Cd₂Zn₂SSe₃ (Pm, No. 6)
functional: DFT (PBEsol)
formation energy: -0.61 eV atom⁻¹

Cu3TaSe3S (R3m)
functional: r2SCAN meta-GGA
remark: doubtful: it includes the strain energy of another functional's geometry
formation energy: -0.64 eV atom⁻¹

RhCo2Ni (Pmm2), Ru substituting for Co (next to 6 Co, 2 Ni and 4 Rh), 25% Ru
functional: AM05
electronic DOS in a window of about ±0.4 eV centered on the Fermi energy: 1.381 states/eV per atom
spin polarization near the Fermi level: -16.70 %
cell spin magnetic moment: 7.79 μ_B
largest on-site spin moment: 1.739 μ_B

chalcopyrite copper indium sulfide, substitutional Ni impurity at the Cu site, 1 in 8
functional: DFT (PBE)
cell spin magnetic moment: 1.074 μ_B
largest on-site spin moment: 0.723 μ_B

In₅GaN₆ (Pmm2, No. 25), substitutional Se impurity at the N site (site 2 of 4), 1 in 12
functional: SevenNet-0 (machine-learned potential)
substitution energy: 0.27 eV

SnSiO₄ (P2, No. 3)
functional: SevenNet-0 (machine-learned potential)
Hill shear modulus: 15.69 GPa
Young's modulus (Voigt–Reuss–Hill average): 38.11 GPa

chalcopyrite silver gallium telluride
functional: DFT (PBEsol)
length of lattice vector a: 6.262 Å
cell length c: 12.14 Å
calculated density: 6.038 g/cm^3
average nearest-neighbour interatomic distance: 2.662 Å
mean bond length at the Ag site for 4-fold coordination: 2.731 Å
expt.: a = 6.29, c = 11.95 Å (experiment), density 6.05 g/cm³ (chalcopyrite, X-ray)

InAlN₂ (I4̄2d, No. 122), (110) slab, 8.3 Å film
functional: PBE+rVV10L
ionisation energy: 5.28 eV